Computed values

formula; symmetry; case; method; remark; result; measured
Ti4C3N; R-3m; (11-20) surface, 7.6 Å film; PBE; -; N(E) within ~0.2 eV of E_F 0.329 states/eV per atom; -
Au; -; (111) film, about 12 Å thick, with Ag for the outermost Au; PW91; -; N(E) within ~0.2 eV of E_F 0.281 states/eV per atom; -
(0001)-oriented D019 MgCd3 surface; -; 5.0 Å slab; LDA; -; calculated E_gap 0.00 eV; bulk MgCd3 (DO_19, P63/mmc): band gap = 0 eV (a metal, no gap)
Ge2BiSbTe5; #8; -; HSE06; doubtful: the k-points may have missed a band edge, or a crossing of bands; calculated lowest direct bandgap 0.512 eV; -
Cd3SSeTe; Cm; (010) surface, 4.3 Å film; HSE06@PBE; -; calculated E_gap 2.82 eV; -
L21 Ni2MnIn; -; -; MACE-MPA-0 (machine-learned potential); -; cell volume per atom 14.0 Å3/atom; volume = 14.01 Å³/atom (diffraction)
carbon (C); -; substitutional N impurity (N(C)) in a sheet, 1 out of 32; PBE+D3(BJ); -; WF 3.25 eV; -
PbMg5TeSSe4; #8; -; PBEsol; -; hole eff. mass (directional harmonic avg.) 0.953 m_e; -